## HfVN2 (space group P4/mmm)
MACE-MPA-0 (machine-learned potential) results
volume: 10.5 Å³/atom

## NiCuAl2 (space group P4/mmm), -1% biaxial strain in the (100) plane
MACE-MPA-0 (machine-learned potential) results
volume: 12.4 Å³/atom

## Pb4S2SeTe (space group Pm)
r²SCAN+rVV10 results
volume: 29.7 Å³/atom

## Ba2CuS3 (space group P-6)
DFT-r2SCAN results
volume: 34.7 Å³/atom

## WMoS2Se2 (space group Cm)
r²SCAN+D3(BJ) results
volume: 19.1 Å³/atom

## Cu3TaSe2S2 (space group Cmm2)
DFT (LDA) results
volume: 20.2 Å³/atom

## AlB2-type titanium diboride
DFT-PBE results
volume: 8.6 Å³/atom
measured: volume = 8.55 Å³/atom (diffraction)

## Ga2AlPAs2 (space group P3m1), +1.2% uniaxial strain along [0001]
GFN1-xTB (tight binding) results
volume: 22.9 Å³/atom

## AlPO4 (aluminium phosphate) (space group P3121), at 15 GPa
DFT-PBEsol results
volume: 10.0 Å³/atom
measured: AlPO4 (P-43n) at ambient pressure: volume = 20.21 Å³/atom (20 K, diffraction)

## InN (indium(III) nitride)
r²SCAN+D3(BJ) results
volume: 15.4 Å³/atom
measured: volume = 15.39 Å³/atom (diffraction)

## HfZrSnS6 (space group P3m1), +0.75% biaxial strain in the (0001) plane
PBE+D3(BJ) results
volume: 22.2 Å³/atom

## Cu4Cl3Br (space group P3m1), -1.2% uniaxial strain along [1-100]
DFT-PBEsol results
volume: 19.2 Å³/atom